GW (G₀W₀@PBE) gives MgSiO$_3$ ilmenite a calculated bandgap of 9.15 eV. When MgSiO3 (enstatite, Pbca) is measured, the band gap is 8.8 eV (300 K, normal-incidence specular reflectance).
MACE-MPA-0 (machine-learned potential) gives orthorhombic Co$_2$NiAg$_2$CuAl$_6$ (Pmm2) a bulk modulus of 131 GPa.
PBE gives tetragonal Sr$_3$Ti$_2$SnO$_9$ (P4/mmm) (remark: doubtful) a hole eff. mass (directional harmonic avg.) of 1.182 m₀.
LDA predicts that Ge4C (C2/m) has a lowest zone-center optical phonon frequency (negative if imaginary) of 72.09 1/cm.
revPBE+D3(BJ) predicts that rhombohedral CdZn$_4$SSe$_4$ (R3m) has a hole eff. mass (directional harmonic avg.) of 0.341 m₀.
PBEsol predicts that monoclinic Sc$_3$B$_5$As$_8$ (Pm) has a formation enthalpy of -0.21 eV per atom.
PBEsol predicts that orthorhombic VTa$_2$NbO$_8$ (Cmm2) (-1% biaxial strain in the (001) plane) has a calculated bandgap of 0.00 eV.
PET-MAD-S 1.6+D3(BJ) (machine-learned potential) gives trigonal PbHgSe$_2$ (P3m1) a cell volume per atom of 34.0 A^3/atom.
WC predicts that rhombohedral ordered Ba$_{0.5}$Sr$_{0.5}$O (R$\bar{3}$m) (-1.5% biaxial strain in the (0001) plane) has an effective mass of electrons of 0.52 m₀.
TPSS gives orthorhombic SSeI$_4$ (Cmmm) (at 2 GPa) a calculated minimum vertical band gap of 0.830 eV.
r2SCAN+D4 gives moschelite (HgI) a calculated minimum vertical band gap of 2.211 eV.
SevenNet-0 (machine-learned potential) gives tetragonal perovskite BaTiO$_3$ (-1% uniaxial strain along [001]) a cell volume per atom of 13.5 A^3/atom. In the lab, unstrained BaTiO3 (P4mm) shows a volume of 12.86 Å³/atom (diffraction).
PBEsol predicts that periclase (MgO) (+1.5% biaxial strain in the (111) plane) has a length of lattice vector a of 4.244 Å, a density of 3.502 g/cm^3, a mean NN distance of 2.122 Å, a shortest Mg–neighbor distance in the first coordination shell of 2.122 Å, a longest Mg–neighbour distance in the first coordination sphere of 2.122 Å and a lattice strain perpendicular to the (111) planes of -0.539 %. Experimentally, unstrained MgO (Fm-3m) has a = 4.213 Å (bulk) and a density of 3.58 g/cm³ (Irtran 5).
MACE-MPA-0 (machine-learned potential) predicts that V2MnCoP2 (R3m) (remark: without LO-TO splitting) has a maximum zone-center phonon frequency (no LO-TO splitting) of 342 1/cm.
PBE gives monoclinic Zn$_2$GaAl$_3$O$_8$ (Cm) a calculated bandgap of 2.20 eV.
LDA gives hexagonal B$_2$NP (P$\bar{6}$m2) (remark: doubtful: it includes the strain energy of another functional's geometry) a formation enthalpy of 0.07 eV per atom.
PBE predicts that monoclinic TiGeN$_2$O (Cc) (remark: doubtful) has an effective mass of electrons of 2.06 m₀.
PW91 gives tetragonal CoNi$_2$Sn$_6$ (I4/mmm) a DOS within ~0.2 eV of E$_F$ of 0.440 states/eV per atom.
HSE06 gives tetragonal In$_3$P$_2$As (I$\bar{4}$m2) (-0.8% biaxial strain in the (100) plane) a calculated bandgap of 1.06 eV.
SevenNet-0 (machine-learned potential) gives FeCoPtMn (Pmmm) (remark: not the ground state) an isotropic shear modulus μ (Hill approximation) of 63.70 GPa, a Young's modulus (Voigt–Reuss–Hill average) of 173.1 GPa, a Hill-averaged Poisson ratio of 0.359, a v$_L$ (polycrystal) of 4.873 km s⁻¹, a polycrystalline shear wave velocity of 2.287 km s⁻¹ and a Debye temperature Θ$_D$ from the average sound velocity of 330.8 K.
LAK predicts that rhombohedral CrMoN$_2$ (R$\bar{3}$m) (remark: not the ground state) has a net magnetic moment μ of 0.70 μB per atom.
PBEsol predicts that hexagonal ordered Sn$_{0.5}$Si$_{0.5}$O$_2$ (P6$_3$mc) has a cell volume per atom of 22.5 A^3/atom.
r2SCAN gives PdPb2 (I4/mcm) (remark: doubtful: it includes the strain energy of another functional's geometry) a formation enthalpy of -0.22 eV per atom.
CHGNet 0.3.0 (machine-learned potential) predicts that monoclinic SnGe$_3$Si$_2$N$_8$ (Pm) (+1.6% biaxial strain in the (001) plane) has a strain energy per atom of 4.192 meV/atom and a mean in-plane stress σ$_∥$ (positive = tensile) of 3.186 GPa.